We ran PBE+D3(BJ) on skippenite (Bi2Se2Te) and found that its volume is 29.9 Å3/atom. Experimentally, Bi2Se2Te (R-3m) has a volume of 29.43 Å³/atom (diffraction).

We ran PET-OMat-S (machine-learned potential) on lithium orthothiophosphate (Li3PS4) (space group No. 121) and found that its volume is 19.8 Å3/atom.

We ran MACE-MPA-0 (machine-learned potential) on Cd2MgZn3O6 (space group No. 8) and found that its volume is 13.7 Å3/atom.

When 4H-tin(IV) sulfide is calculated with CHGNet 0.3.0+D3(BJ) (machine-learned potential), the volume is 22.5 Å3/atom.

We ran Stillinger-Weber (force field) on ZnCd4HgS6 (space group No. 6) and found that its volume is 24.0 Å3/atom.

When TiMoN2 (space group No. 187) is calculated with DFT (PBE), the volume is 9.9 Å3/atom.

We ran DFT (PBE) on Lu3NbO7 (space group No. 63) and found that its volume is 12.5 Å3/atom.

When C16 Zr2Ni (space group I4/mcm) is calculated with DFT (PBE), the volume is 18.4 Å3/atom. Experiment gives it a volume of 18.47 Å³/atom (diffraction).

When α-cristobalite GeO2 (space group P41212) is calculated with MACE-MPA-0 (machine-learned potential), the volume is 16.1 Å3/atom. Experimentally, GeO2 (P42/mnm) has a volume of 9.21 Å³/atom (diffraction).

We ran PET-OMAD-S (machine-learned potential) on Ta2CN (space group P3m1) and found that its volume is 13.3 Å3/atom.

We ran DFT (LDA) on antimony tritelluride (Sb2Te3) (space group No. 166) and found that its volume is 30.7 Å3/atom. Experimentally, Sb2Te3 (R-3m) has a volume of 31.24 Å³/atom (diffraction).

We ran DFT (PBEsol) on LaSi2TaO8 (space group No. 119) and found that its volume is 11.8 Å3/atom.

We ran DFT (PBEsol) on ZrTa4C5 (space group No. 12) and found that its volume is 11.2 Å3/atom.

When AlSb (space group F-43m) is calculated with PET-OMat-S (machine-learned potential), the volume is 30.2 Å3/atom. When AlSb (F-43m) is measured, the volume is 28.86 Å³/atom (diffraction).

When ordered Sn0.25Si0.75 (space group No. 31) is calculated with DFT (PBEsol), the volume is 23.2 Å3/atom.

When wurtzite zinc(II) sulfide is calculated with DFT (r2SCAN), the volume is 19.6 Å3/atom. Experimentally, ZnS (P63mc) has a volume of 19.81 Å³/atom (diffraction).